Calculations on LaCo2AlO5 in P21 with HSE06 yield a site magnetic moment (max.) of 2.51 Bohr magnetons, a magnetisation μ_0M of 0.00 T and an E(lowest non-FM order) − E(FM) of -31 meV per magnetic atom. Calculations on Mn2AlO2F3 in Cm, no. 8 with r2SCAN+U yield a site magnetic moment (max.) of 4.22 Bohr magnetons, a magnetisation μ_0M of 0.00 T and an E(lowest non-FM order) − E(FM) of -29 meV per magnetic atom. Calculations on Hf4CoPd5Sn4 in P-42m with r2SCAN yield a site magnetic moment (max.) of 1.76 Bohr magnetons, a magnetisation μ_0M of 0.00 T, a magnitude of the spin polarisation of the Fermi-level density of states of 0.00 % and an E(lowest non-FM order) − E(FM) of -21 meV per magnetic atom. With r2SCAN+U+rVV10, we obtain for Zn2CoF6 in Pbcn (remark: the magnetic order is undecided) a site magnetic moment (max.) of 2.64 Bohr magnetons, a magnetisation μ_0M of 0.34 T and an E(lowest non-FM order) − E(FM) of 0.0 meV per magnetic atom. Calculations on CrFeAs in P-62m, no. 189 with r2SCAN yield a site magnetic moment (max.) of 3.45 Bohr magnetons, a magnetisation μ_0M of 0.31 T, a magnitude of the spin polarisation of the Fermi-level density of states of 60 % and an E(lowest non-FM order) − E(FM) of -109 meV per magnetic atom. When it is measured, the ordered moment is 1.38 μB (single crystal, for Cr, 2.5 K, single-crystal neutron diffraction). Calculations on Ni2Pd3 in P4/nmm with r2SCAN yield a site magnetic moment (max.) of 1.08 Bohr magnetons, a magnetisation μ_0M of 0.47 T, a magnitude of the spin polarisation of the Fermi-level density of states of 64 % and an E(lowest non-FM order) − E(FM) of 6 meV per magnetic atom. With r2SCAN, we obtain for CoNiB in P4/mbm a site magnetic moment (max.) of 1.41 Bohr magnetons, a magnetisation μ_0M of 0.00 T, a magnitude of the spin polarisation of the Fermi-level density of states of 0.00 % and an E(lowest non-FM order) − E(FM) of -12 meV per magnetic atom. Calculations on Ba3FeWN5 in Pnma, no. 62 with r2SCAN yield a site magnetic moment (max.) of 1.87 Bohr magnetons, a magnetisation μ_0M of 0.00 T and an E(lowest non-FM order) − E(FM) of -8 meV per magnetic atom. Calculations on Zn3AlCrN4 in P3m1, no. 156 with r2SCAN (remark: the magnetic order is undecided) yield a site magnetic moment (max.) of 2.58 Bohr magnetons, a magnetisation μ_0M of 0.36 T and an E(lowest non-FM order) − E(FM) of 0.0 meV per magnetic atom. Calculations on Re4MnAlB2 in P-6m2, no. 187 with r2SCAN yield a site magnetic moment (max.) of 3.18 Bohr magnetons, a magnetisation μ_0M of 0.00 T, a magnitude of the spin polarisation of the Fermi-level density of states of 0.00 % and an E(lowest non-FM order) − E(FM) of -30 meV per magnetic atom. Calculations on Th2CoC2 in I4/mmm, no. 139 with r2SCAN+rVV10 yield a site magnetic moment (max.) of 1.44 Bohr magnetons, a magnetisation μ_0M of 0.00 T, a magnitude of the spin polarisation of the Fermi-level density of states of 0.00 % and an E(lowest non-FM order) − E(FM) of -26.2 meV per magnetic atom. Calculations on MnAl2VS5 in P2/m, no. 10 with r2SCAN yield a site magnetic moment (max.) of 4.26 Bohr magnetons, a magnetisation μ_0M of 0.00 T and an E(lowest non-FM order) − E(FM) of -103 meV per magnetic atom. Calculations on Mg2VSe4F in C2/m, no. 12 with r2SCAN+rVV10 (remark: the magnetic order is undecided) yield a site magnetic moment (max.) of 1.98 Bohr magnetons, a magnetisation μ_0M of 0.17 T, a magnitude of the spin polarisation of the Fermi-level density of states of 74 % and an E(lowest non-FM order) − E(FM) of 0.0 meV per magnetic atom. Calculations on Mg2Cd5FeSn4O16 in C2, no. 5 with r2SCAN+U (remark: the magnetic order is undecided) yield a site magnetic moment (max.) of 3.38 Bohr magnetons, a magnetisation μ_0M of 0.13 T and an E(lowest non-FM order) − E(FM) of 0.0 meV per magnetic atom. With r2SCAN+U, we obtain for Ni2MoO5 in P-1, no. 2 a site magnetic moment (max.) of 1.67 Bohr magnetons, a magnetisation μ_0M of 0.00 T and an E(lowest non-FM order) − E(FM) of -13 meV per magnetic atom. With r2SCAN, we obtain for LaVMn2 in P3, no. 143 a site magnetic moment (max.) of 3.71 Bohr magnetons, a magnetisation μ_0M of 0.03 T and a magnitude of the spin polarisation of the Fermi-level density of states of 53 %.